NiPtLuSi$_2$ (I4mm) by revPBE (remark: without LO-TO splitting) -> highest optical phonon frequency at Γ 354 cm-1
AuAgKCsCl$_6$ (F-43m) by optB88-vdW (remark: doubtful: it includes the strain energy of another functional's geometry) -> enthalpy of formation -1.3 eV per atom
SnAlCu$_6$ (Pmm2) by vdW-DF-cx -> DOS within ~0.2 eV of E$_F$ 0.281 states/eV per atom
Cu5S4Te (Cm) by PBE -> enthalpy of formation -0.2 eV per atom
MoTaC$_2$ (P-3m1) by SevenNet-l3i5 (machine-learned potential) -> G$_{Hill}$ 122.7 GPa, Hill-averaged Young's modulus 318.5 GPa, elastic stiffness constant C$_{11}$ 383.4 GPa, elastic stiffness constant C$_{12}$ 162.0 GPa, elastic stiffness constant C$_{13}$ 186.9 GPa, elastic stiffness constant C$_{33}$ 571.8 GPa
L12 PbPt$_3$ by PW91 -> volume 18 Å3/atom [experimental value: volume 16.71 Å³/atom (diffraction)]
fluorite-type CoSi$_2$ (Fm-3m) by GFN1-xTB (tight binding) -> volume 14 Å3/atom [experimental value: volume 12.87 Å³/atom (diffraction)]
TiAl (P-6m2) by LDA -> enthalpy of formation -0.3 eV per atom [experimental value: TiAl (P4/mmm): formation enthalpy -73 kJ/mol]